Task: estimate the DFT-r2SCAN result for Zr5VRu4(110) in P4/mmm (4.6 Å thin film) (remark: not the ground state; doubtful).
Answer: surface energy 1.95 J/m²

Q: What does DFT-HSE06 give for a film, in (001) orientation, of La2Ni3Si2 (slab thickness of about 12 Å, indexed in the ordered cell, Ni atoms nearest the surface replaced with Pd)?
A: The work function is 3.75 eV.

Q: What does HSE12+SOC give for SrInClBr2 in P2_1/m?
A: The mean electron mass is 0.86 electron masses.

Task: estimate the HSEsol result for Sr5N2Se2(100) in C2/m (11.5 Å thin film).
Answer: electron affinity 2.23 eV

Q: What does PBE0@PBE give for a molybdenum atom occupying a tungsten lattice site (next to 6 S) in WSSe in P-6m2 (1 of 8 replaced)?
A: The calculated widest gap near the Fermi level is 1.828 eV and the calculated gap between filled and empty levels is 1.828 eV.
Experiment gives WSSe (P3m1) an optical gap of 1.84 eV (film, 1 layer, photoluminescence band centre).

Q: What does DFT-PBEsol give for HgSn3SbP in P2_1/m?
A: The volume is 26.3 Å³ per atom.

Q: What does DFT-r2SCAN give for a hafnium atom occupying a titanium lattice site in TiW6 in R-3m (1 of 4 replaced)?
A: The density of states within about 0.4 eV of the Fermi level is 0.442 states/eV per atom.

Task: estimate the DFT-HSE06 result for BaZn2O3 in Immm.
Answer: energy of formation -1.88 eV per atom

Task: estimate the DFT-r2SCAN result for an aluminum atom occupying a silicon lattice site in Rh2Si in Pnma (1 of 8 replaced).
Answer: substitution energy 0.15 eV

Q: What does DFT-HSE06 give for In3Al2As2Sb3 in R3m?
A: The calculated gap between filled and empty levels is 0.110 eV.

Q: What does DFT-r2SCAN give for a film, in (101) orientation, of WGe2 (thickness t ≈ 12 Å)?
A: The density of states within about 0.2 eV of the Fermi level is 0.379 states/eV per atom.

Task: estimate the DFT-PBEsol result for Sc6ZnAl5 in Cmmm.
Answer: bulk modulus 82 GPa

Task: estimate the DFT-HSE06 result for chalcopyrite AgAlS2.
Answer: calculated widest gap near the Fermi level 3.158 eV and calculated gap between filled and empty levels 3.158 eV
In experiments on AgAlS2 (I-42d), the band gap is 3.13 eV (chalcopyrite).

Q: What does DFT-r2SCAN give for Mn2CrGeS6 in R3?
A: The density of states within about 0.4 eV of the Fermi level is 0.304 states/eV per atom, the spin polarisation near the Fermi level is 45.41 % and the largest spin moment on one atom is 3.906 μB.

Task: estimate the BEEF-vdW result for Nb11Mo(010) in Cmmm (13.8 Å thin film) (remark: doubtful: it includes the strain energy of another functional's geometry).
Answer: surface energy 2.25 J/m²

Q: What does DFT-PBEsol give for CrB-type ScSi in Cmcm?
A: The density of states within about 0.4 eV of the Fermi level is 0.524 states/eV per atom.

Q: What does DFT (LDA) give for a cadmium atom occupying a copper lattice site (site 1 of 2) in famatinite-type Cu3AsSe4 (6.67% Cd-doped) (remark: doubtful: the average over energy may be far from the value at the Fermi level itself, and can even change the other way)?
A: The density of states within about 0.4 eV of the Fermi level is 0.388 states/eV per atom.

Task: estimate the HSEsol+SOC result for Ta2Co2AlSb(110) in I-42d (10.2 Å thin film).
Answer: electron affinity 4.32 eV

Q: What does DFT (LDA) give for Ti6Ir7Al16 in Fm-3m (remark: doubtful: it includes the strain energy of another functional's geometry)?
A: The energy of formation is -0.75 eV per atom.

Task: estimate the HSEsol result for Cd3S2Se(010) in Cc (10.9 Å thin film).
Answer: calculated band gap 2.18 eV

Q: What does DFT-PBEsol give for neutral nitrogen at an interstitial site in VPt2Pd in P4/mmm (32-atom simulation cell)?
A: The density of states within about 0.4 eV of the Fermi level is 1.012 states/eV per atom, the spin polarisation near the Fermi level is 50.16 %, the net spin moment of the cell is 8.549 μB and the largest spin moment on one atom is 1.157 μB.

Task: estimate the r2SCAN+D3(BJ)-ATM result for a chlorine atom occupying a sulfur lattice site (next to 2 In and 1 Sc) in ScInS3 in Cc (1 of 18 replaced) (remark: doubtful: it includes the strain energy of another functional's geometry).
Answer: substitution energy 0.49 eV

Task: estimate the DFT-r2SCAN result for Hf5TiMo2C4N4 in C2 (remark: doubtful: the cells may differ in a second way, such as a distortion that only some of them made, so their differences needn't come from the stated change).
Answer: mean distance to the nearest neighbour 2.184 Å

Q: What does rev-vdW-DF2 give for Hf4SnS10 in C2/m?
A: The hole mass (harmonic mean over directions) is 0.740 m_e.

Q: What does DFT (LDA) give for TaNbCl6Br2 in C2?
A: The shear modulus (Hill average) is 14.19 GPa, the Young's modulus (Hill average) is 37.27 GPa, the highest zone-centre vibration of the computed cell is 392.9 cm⁻¹, the energy of mixing from NbCl3Br and TaCl3Br in the C2/m structure is -1.866 meV/atom and the Poisson's ratio (Hill average) is 0.313.

Q: What does DFT-r2SCAN give for LuScV3O8 in Cm (remark: doubtful: the cell and its end members may not have kept one structure)?
A: The energy of mixing from Sc2V3O8 and Lu2V3O8 in the C2/m structure is 3.942 meV/atom.

Q: What does r2SCAN+D3(BJ) give for Mo3VSe6Te2 in Cm?
A: The lattice constant a is 6.728 Å, the lattice constant b is 26.41 Å and the lattice constant c is 3.362 Å.

Q: What does DFT-PBEsol give for a sulfur atom occupying a bromine lattice site in a sheet of Sr2SeBr2 (1 of 14 replaced)?
A: The net spin moment of the cell is 1 μB and the largest spin moment on one atom is 0.607 μB.

Task: estimate the DFT-PBEsol result for Ta2Ru3Al in P4/mmm.
Answer: volume 14.7 Å³ per atom

Q: What does r2SCAN+D3(BJ)-ATM give for ordered CdS0.2Se0.8 in I-4?
A: The mean electron mass is 0.10 electron masses.

Q: What does DFT (LDA) give for a sheet of MnS2 in P-3m1 (3 layers)?
A: The work function is 5.91 eV.

Task: estimate the DFT-PBEsol result for a sheet of HfSn2S2Se4.
Answer: ionization potential 5.83 eV